Computed values

DFT (PBEsol) predicts that Sr2Zn2O2SeTe [P3m1] has a volume of 21 Å^3/atom. r2SCAN+rVV10 predicts that SrHfPdAs2 [I-4m2] has a volume of 23 Å^3/atom. PET-OMAD-S+D3(BJ) (machine-learned potential) predicts that TiSiO$_{4}$ [Cmmm] has a volume of 9 Å^3/atom. DFT (PBEsol) gives Sc2NiPd [P4/mmm] a volume of 16 Å^3/atom. r2SCAN meta-GGA predicts that ScAgSe2 [P-421m] has a volume of 22 Å^3/atom. DFT (PBEsol) gives ordered Nb$_{2}$W$_{0.5}$Mo$_{0.5}$ [P$\bar{3}$m1] a volume of 17 Å^3/atom. rVV10 gives TiPtS$_{2}$Se$_{2}$ [P$\bar{3}$m1] a volume of 21 Å^3/atom. DFT (PBEsol) gives ZnAg2SiTe4 [I-42m] a volume of 29 Å^3/atom. HISS+SOC predicts that Sc$_{2}$Cu$_{3}$Zn [P$\bar{3}$m1] has a volume of 16 Å^3/atom. HISS gives MoTiAl$_{2}$ [P4/mmm] a volume of 15 Å^3/atom. DFT-LDA predicts that Pb2CdSeTe2 [Imm2] has a volume of 29 Å^3/atom. DFT (PBEsol) predicts that ordered Mg$_{0.2}$Zn$_{0.8}$Se$_{0.2}$S$_{0.4}$Te$_{0.4}$ [Cm] has a volume of 24 Å^3/atom. rVV10 gives Ti$_{3}$MoSi$_{2}$ [Fmm2] a volume of 15 Å^3/atom. HSE06 hybrid DFT predicts that Zr$_{3}$Cu$_{2}$ [I4/mmm] has a volume of 19 Å^3/atom. r2SCAN+rVV10 predicts that CsNaCrCl$_{6}$ [P312] has a volume of 32 Å^3/atom. BEEF-vdW predicts that La$_{2}$NiAg [P4/mmm] has a volume of 26 Å^3/atom. MS-PBEl gives Sc$_{2}$SnN [R$\bar{3}$m] a volume of 17 Å^3/atom. r2SCAN meta-GGA predicts that ordered Sn$_{0.2}$Ge$_{0.8}$ [R3m] (+0.8% uniaxial strain along [0001]) has a volume of 25 Å^3/atom. r2SCAN meta-GGA gives ZrTiSi2 [P21/m] a volume of 16 Å^3/atom. r2SCAN meta-GGA gives ordered Mg$_{0.8}$Zn$_{0.2}$Se [R3m] (+3% uniaxial strain along [1-100]) a volume of 26 Å^3/atom. r2SCAN meta-GGA predicts that MoAs$_{2}$ [C2/m] (-1.6% biaxial strain in the (001) plane) has a volume of 17 Å^3/atom. When unstrained MoAs2 (C2) is measured, the volume is 16.77 Å³/atom (diffraction). r2SCAN meta-GGA predicts that GaAl3AsSb3 [R3m] (+3% uniaxial strain along [1-100]) has a volume of 28 Å^3/atom. r2SCAN+D3(BJ) gives InSb$_{3}$STe$_{3}$Se$_{2}$ [Cm] a volume of 30 Å^3/atom. HISS predicts that Co$_{2}$SbAsS$_{2}$ [P2$_{1}$] (+3% uniaxial strain along [001]) has a volume of 16 Å^3/atom.